HfInS$_{5}$Sb (Pnma, orthorhombic) by r2SCAN+rVV10 -> heat of formation -0.97 eV atom⁻¹
AlO$_{8}$Sr$_{4}$Ta (Cmmm, orthorhombic) by DFT (r2SCAN) -> heat of formation -3.27 eV atom⁻¹
CoPdZn$_{2}$ (I4/mmm, tetragonal), double counting: fixed, bands: r2scan, kelvin: 600 by r2SCAN+DMFT at 600 K with a fixed double counting -> percentage of magnetic-ion-derived states at the poorer edge of the DMFT gap E$_{g}$, reported as 0 if E$_{g}$ is zero or set by a wide band 0.00 %
indium monoiodide (InI) (Cmcm, orthorhombic) by DFT (r2SCAN) -> volume per atom 37.8 Å³ per atom; vs observed: volume = 37.20 Å³/atom (diffraction)
BIrY (P2$_{1}$/c, monoclinic) by DFT (r2SCAN) -> volume per atom 17.3 Å³ per atom
MgAuScSiS4 (Pnnm) by r2SCAN+rVV10 -> magnetization M 0.00 μB per atom
AlB$_{2}$Ir$_{5}$Mn$_{2}$ (P4/mbm, tetragonal) by DFT (r2SCAN) -> calculated band gap E$_{g}$ 0.00 eV
ZnNiO2 (I41/amd) by hybrid DFT (HSE06) -> magnetization M 0.00 μB per atom
BiMnF6 (P21/m) by r2SCAN+U+rVV10 -> density ρ 6.04 g cm⁻³, energy above the convex hull of competing phases 33 meV atom⁻¹
ZrRuP2 (Pnma) by r2SCAN+rVV10 -> heat of formation -1.02 eV atom⁻¹
Sb$_{4}$Sc$_{2}$V$_{3}$ (P2$_{1}$/m, monoclinic) by r2SCAN+rVV10 -> volume per atom 21.5 Å³ per atom
NiPtSi$_{2}$V$_{2}$ (Pmn2$_{1}$, orthorhombic) by DFT (r2SCAN) -> max. atomic moment 1.73 μB, magnetic polarization J 0.00 T, unsigned degree of spin polarisation at E$_{F}$ 11 %, energy of the lowest non-ferromagnetic order relative to the ferromagnetic state -115 meV per magnetic atom